Calculated properties

1. Ca4BiSe2Br (space group #65): r2SCAN+rVV10 V/N 28.7 Å^3/atom
2. Na2AgAs (space group #63): r2SCAN+rVV10 V/N 22.3 Å^3/atom [measured: Na2AgAs (C2221): volume = 22.60 Å³/atom (diffraction)]
3. Tl5Se2Cl (space group #130): r2SCAN+rVV10 calculated density 8.61 g/cm3, energy relative to competing phases -12 meV/atom, crystal binding energy relative to isolated atoms 2.94 eV per atom
4. AgSbS2 (space group C2): rev-vdW-DF2 calculated density 5.61 g/cm3 [measured: AgSbS2 (miargyrite, C2/c): density = 5.25 g/cm³]
5. Li2BiSe2Br (space group #160): PBEsol, Reuss's bound at 300 K bulk modulus in the Reuss approximation at 300 K calculated with the PBEsol functional 27.9 GPa
6. CuInCl4 (space group I-4): rev-vdW-DF2 formation energy -0.97 eV per atom
7. Bi2Br3Cl3 (space group R32): r2SCAN+rVV10 calculated density 5.09 g/cm3, energy relative to competing phases 28 meV/atom, crystal binding energy relative to isolated atoms 2.67 eV per atom
8. Na3TlF6 (space group R3): r²SCAN formation energy -2.61 eV per atom